ordered W0.5Mo0.5Te2 (Pmn21) by PBE+D3(BJ) → volume 24.5 Å³ per atom
Al2SbAs (P-4m2) by r²SCAN → volume 26.1 Å³ per atom
ordered Sc0.5In0.5N (C2/m) by r²SCAN → volume 12.0 Å³ per atom
ordered Al1.5In0.5GaTe2S2 (Pm) by PET-OMat-S (machine-learned potential) → volume 26.2 Å³ per atom
zincblende gallium(III) phosphide by PET-MAD-S 1.6 (machine-learned potential) → volume 20.2 Å³ per atom [expt.: volume 20.24 Å³/atom (diffraction)]
Sb2S3 (antimony(III) sulfide) (R-3m) by PBE+D3(BJ) → volume 23.5 Å³ per atom [expt.: Sb2S3 (Pnma): volume 24.30 Å³/atom (diffraction)]
anti-Ruddlesden–Popper Bi2Ca4O by r²SCAN → volume 26.6 Å³ per atom
AlNbO8ScTa (P2) by GGA-PBEsol → volume 10.7 Å³ per atom
Cl2CuNa (P3m1) by PET-OMAD-S+D3(BJ) (machine-learned potential) → volume 21.8 Å³ per atom
BaPbTi2O6 (R3m) by GGA-PBE → volume 13.2 Å³ per atom
MoTi (Cmmm) by SevenNet-0 (machine-learned potential) → volume 16.1 Å³ per atom
AgInTe2 (silver indium telluride) (R3m) by GGA-PBEsol → volume 33.3 Å³ per atom [expt.: AgInTe2 (I-42d): volume 33.02 Å³/atom (diffraction)]
HfSnO4 (Cmmm) by SevenNet-0+D3(BJ) (machine-learned potential) → volume 12.5 Å³ per atom
MoO6Ta2V (R3) by r²SCAN → volume 11.1 Å³ per atom
AgCu2TiW (I4mm) by PET-OMat-S (machine-learned potential) → volume 14.7 Å³ per atom
ordered BiSbS1.5Te0.75Se0.75 (Pm) by PBE+D3(BJ) → volume 27.2 Å³ per atom